DFT results

Formula & Space group & Theory & Result & measured \\
\hline
hcp Y & P63/mmc & r²SCAN & Y spin moment 0.41 μ_B & - \\
K2 O5 Si2 & No. 9 & PET-MAD (a learned potential that was trained on r2SCAN), at its own relaxed structure and not DFT's & volume 15.3 A^3/atom & volume 15.15 Å³/atom (150 K, diffraction) \\